Simulation summary

Calculations on KNaBa2Br6 (space group R3) (-1.5% biaxial strain in the (0001) plane) with evGW@r²SCAN yield a calculated direct band gap of 7.685 eV.
Calculations on tetragonal Cd2SeTe (space group P-4m2, No. 115) (under uniaxial strain of -0.75% in the [001] direction) with PBE0 yield a calculated direct band gap of 1.769 eV.
With r²SCAN, we obtain for trigonal Cs2ZrCl6 (space group P-3m1, No. 164) (under uniaxial strain of +1% in the [1-100] direction) a calculated direct band gap of 4.096 eV. In the lab, Cs2ZrCl6 (Fm-3m) shows an optical gap of 4.77 eV (nanostructure, UV-visible absorption onset).
With PBE0+SOC, we obtain for tetragonal AgGa2SbTe2 (space group I-4m2, No. 119) a calculated direct band gap of 0.796 eV.
Calculations on trigonal Na3In3SeS5 (space group P31m, No. 157) (1 GPa) with TASK yield a calculated direct band gap of 3.348 eV.
With WC+SOC, we obtain for orthorhombic Mg3CdO4 (space group Pmmm, No. 47) a calculated direct band gap of 2.686 eV.
With PBE0, we obtain for Sr4Zn2SbAsBi2 (space group Cm) a calculated direct band gap of 1.335 eV.
With HSE06+D3, we obtain for monoclinic BiSbTe2Br2 (space group Pm, No. 6) (at the lattice parameters of BiSbTe2I2) a calculated direct band gap of 1.718 eV.
Calculations on hexagonal ZnPbSSe (space group P-6m2, No. 187) with HSE yield a calculated direct band gap of 0.987 eV.
Calculations on cubic MgO2 with M11 yield a calculated direct band gap of 12.35 eV. Experiment gives MgO2 (Pa-3) an optical gap of 4.41 eV (nanostructure, UV-Vis absorption).
With DFT-LDA, we obtain for hexagonal LaInO3 (space group P6_3/mmc, No. 194) (-3% strain along [11-20], no Poisson relaxation) a calculated direct band gap of 2.713 eV.
Calculations on tetragonal OF2 (space group I4_1/amd, No. 141) with HISS yield a calculated direct band gap of 7.330 eV.
Calculations on Ga2PAs (space group P21/m) with GW (G0W0 from PBEsol) yield a calculated direct band gap of 0.913 eV. When GaP0.5As0.5 (alloy, F-43m) is measured, the smallest direct gap is 2.04 eV (polycrystal, 1e+17 carriers per cm³, 300 K, electroreflectance).
Calculations on monoclinic HfSe3 (space group P2_1/m, No. 11) with HSE06+D3(BJ) yield a calculated direct band gap of 1.023 eV.
Calculations on rhombohedral SnGe3Si6 (space group R3m, No. 160) (+1.2% equibiaxial strain in (0001)) with AM05 (remark: doubtful: the gap is so narrow that the bands may be crossed or inverted) yield a calculated direct band gap of 0.084 eV.
With WC, we obtain for rhombohedral Y3InS6 (space group R3, No. 146) a calculated direct band gap of 2.059 eV.
Calculations on tetragonal Al4NPAs2 (space group P-42m, No. 111) with MS2 yield a calculated direct band gap of 0.303 eV.
Calculations on ferroelectric LiTaO3 (space group R3c) (+4.5% biaxial strain in the (0001) plane) with DD-r²SCANH yield a calculated direct band gap of 5.745 eV. Experiment gives unstrained LiTaO3 (R3c) a smallest direct gap of 4.9 eV (298 K).
With DSH, we obtain for rhombohedral MgCN2 (space group R-3m, No. 166) a calculated direct band gap of 7.192 eV.
Calculations on tetragonal Ga5PAs4 (space group I-4, No. 82) with HISS yield a calculated direct band gap of 2.154 eV, a directionally averaged hole effective mass (harmonic mean) of 0.174 m_e, a G_VRH of 54.95 GPa, an E_Hill of 135.0 GPa, an elastic stiffness constant C11 of 145.8 GPa and an elastic stiffness constant C12 of 46.13 GPa. In the lab, GaP0.2As0.8 (alloy, F-43m) shows a band gap of 1.65 eV (300 K, direct, electroreflectance).
With WC, we obtain for monoclinic Al3PAsSb (space group Cm, No. 8) (1.5 GPa) a calculated direct band gap of 0.738 eV.
With TM, we obtain for monoclinic Cu2CdSnSTe3 (space group Cm, No. 8) (1 GPa) (remark: doubtful: the gap is so narrow that the bands may be crossed or inverted) a calculated direct band gap of 0.134 eV.
With DFT-LDA, we obtain for rhombohedral HfGe3Si2N8 (space group R3m, No. 160) a calculated direct band gap of 1.662 eV.
Calculations on tetragonal NaLiS (space group P4/nmm, No. 129) with DD-r²SCANH yield a calculated direct band gap of 5.333 eV.